Simulation summary

| compound | space group | case | experiment | functional | remark | result |
|---|---|---|---|---|---|---|
| magnesium acetylide | P42/mnm | - | - | evGW@r2SCAN | - | theoretical Eg^dir 5.550 eV |
| delafossite silver aluminate | R-3m | at a pressure of 12 GPa | - | DFT (PBEsol) | - | theoretical Eg^dir 2.744 eV |
| BaCa2I6 | R-3m | - | - | HISS | - | theoretical Eg^dir 4.880 eV |
| Cd3Se4Sn | I-42m | uniaxial strain ∥ [100]: -1% | - | DFT (PBEsol) | - | theoretical Eg^dir 1.478 eV |
| lanthanum arsenate | I41/a | - | - | hybrid DFT (HSE06) | - | theoretical Eg^dir 6.276 eV |
| Ba6S2SeTe3 | C2 | - | - | DFT-LDA | - | theoretical Eg^dir 2.084 eV |
| strontium zinc oxysulfide | P63mc | keeping the BaZnOS lattice | - | DSH | - | theoretical Eg^dir 4.070 eV |
| Lu3Y2GaN6 | P-6m2 | on the lattice of Sc3Y2GaN6 | - | GAM | - | theoretical Eg^dir 1.539 eV |
| C6Cs2N6RuZn | Fm-3m | - | - | hybrid DFT (HSE06) | - | theoretical Eg^dir 6.134 eV |
| Cs3ClBr2 | P-3m1 | - | - | DFT (r2SCAN) | - | theoretical Eg^dir 4.985 eV |
| CaS2Se2Zn3 | Amm2 | - | - | DD-PBE0 | - | theoretical Eg^dir 2.368 eV |
| O6PbSrTi2 | Pmm2 | keeping the CaPbTi2O6 lattice | - | DFT-LDA | - | theoretical Eg^dir 2.720 eV |
| zinc-blende magnesium selenide | - | - | band gap = 4.0 eV (zincblende) | SOGGA11 | - | theoretical Eg^dir 3.504 eV |
| Pb3Se5Zn2 | R3m | - | - | DD-RSH-CAM | - | theoretical Eg^dir 1.361 eV |
| IrNaSe2 | R3m | - | - | hybrid DFT (HSE06) | - | theoretical Eg^dir 1.763 eV |
| MgZnO2 | P-6m2 | +2.4% uniaxial strain along [1-100] | MgZnO2 (alloy, P63mc): band gap = 4.5 eV (film) | CAM-B3LYP | - | theoretical Eg^dir 6.834 eV |
| Ti2Pt2GeSi | R3m | -0.75% uniaxial strain along [0001] | - | GW (G₀W₀@r2SCAN) | - | theoretical Eg^dir 1.801 eV |
| ZrAuGa | F-43m | - | - | GW (G₀W₀@r2SCAN) | - | theoretical Eg^dir 1.096 eV |
| BaCaSe2 | R-3m | - | - | r2SCANh | - | theoretical Eg^dir 3.412 eV |
| BrI4Li5 | I4/mmm | - | - | hybrid DFT (HSE06) | - | theoretical Eg^dir 5.289 eV |
| GeO4Si | I-4m2 | - | - | DD-r2SCANH | - | theoretical Eg^dir 8.119 eV |
| B2BaMgO5 | C2 | -1% (100) biaxial strain | - | HSE12s | - | theoretical Eg^dir 6.817 eV; elastic strain energy 0.957 meV/atom; mean in-plane stress σ∥ (positive = tensile) -1.172 GPa |
| Al2AsIn2P3 | R3m | [0001] axis strained by +2%, remaining dimensions unchanged | - | SCAN | - | theoretical Eg^dir 1.139 eV |
| As4Ga5Sb | Imm2 | - | - | DFT (PBEsol) | doubtful: the gap is so narrow that the bands may be crossed or inverted | theoretical Eg^dir 0.044 eV |
| CuGaTe4Zn2 | I-42m | - | - | optB88-vdW | - | theoretical Eg^dir 0.614 eV |
| MgCd3Hg2S6 | P3m1 | - | - | B3LYP | - | theoretical Eg^dir 1.501 eV |
| As4Pb2SiSn | I-4 | - | - | HISS | - | theoretical Eg^dir 0.654 eV; mh* (harmonic average over directions) 0.416 m₀ |
| aluminum monoselenide | C2/m | - | - | RS-DDH | - | theoretical Eg^dir 3.061 eV |
| Si2C3 | I-4m2 | at 10 GPa | - | hybrid DFT (HSE06) | - | theoretical Eg^dir 2.543 eV |
| greenockite (cadmium sulfide) | - | uniaxial strain ∥ [0001]: -2% | unstrained CdS (wurtzite, P63mc): band gap = 2.42 eV (at Γ) | hybrid DFT (HSE06) | - | theoretical Eg^dir 2.243 eV |
| Al4PSb3 | I-42m | - | - | hybrid DFT (HSE06) | - | theoretical Eg^dir 1.666 eV |
| cubic antiperovskite AsMg3N | - | - | - | hybrid DFT (HSE06) | - | theoretical Eg^dir 2.330 eV |